ordered Sr0.5Ca0.5SiN2 [I-4] was studied in DFT (r2SCAN), where its volume equals 13 Å³ per atom.
Within DFT (r2SCAN), gamma-silver sulfide iodide is found to have a volume of 24 Å³ per atom. When it is measured, the volume is 23.27 Å³/atom (diffraction).